First-principles data

* AgSbTe (C2/m): r2SCANh formation energy -0.07 eV/atom
* MnFe₂Co₃ (P4/mmm): DFT (r2SCAN) formation energy -0.23 eV/atom
* ordered BaSe₀.₅S₀.₅ (R3̄m): r2SCAN+rVV10 formation energy -2.42 eV/atom
* Ac3N2 (R-3m): r2SCAN+D4 formation energy -1.07 eV/atom
* BaMg9Rh2 (I41/amd): DFT (r2SCAN) formation energy -0.25 eV/atom
* ThRh₂Si₂ (I4/mmm): DFT (r2SCAN) formation energy -1.14 eV/atom
* VFe15P64 (C2): DFT (r2SCAN) formation energy -0.32 eV/atom
* CuSi₂P₃ (Cc): DFT (r2SCAN) formation energy -0.28 eV/atom
* Dy10Sn3Sb3 (P-62m): r2SCAN+rVV10 formation energy -1.00 eV/atom
* cubic Heusler Ni₂MnGa: r2SCAN+rVV10 formation energy -0.39 eV/atom; vs experiment: formation enthalpy = -119.2 kJ/mol (298 K, direct reaction calorimetry)
* CaCN₂ (calcium carbodiimide) (R3̄m): r2SCAN+rVV10 formation energy -1.06 eV/atom; vs experiment: formation enthalpy = -83.8 kcal/mol (298 K)
* BaAuGa (P6₃/mmc): DFT (r2SCAN) formation energy -0.66 eV/atom
* SrMgH₄ (Cmc2₁): DFT (r2SCAN) formation energy -0.49 eV/atom
* Ca₈CoSi₈F₄₈ (P1): DFT (r2SCAN) formation energy -3.64 eV/atom
* clinopyroxene zinc metasilicate (C2/c): DFT (r2SCAN) formation energy -2.46 eV/atom; vs experiment: formation enthalpy = -1262 kJ/mol (monoclinic, 298 K)
* Mg₂₆NiSe₂₇ (Fm3̄m): B3LYP formation energy -1.42 eV/atom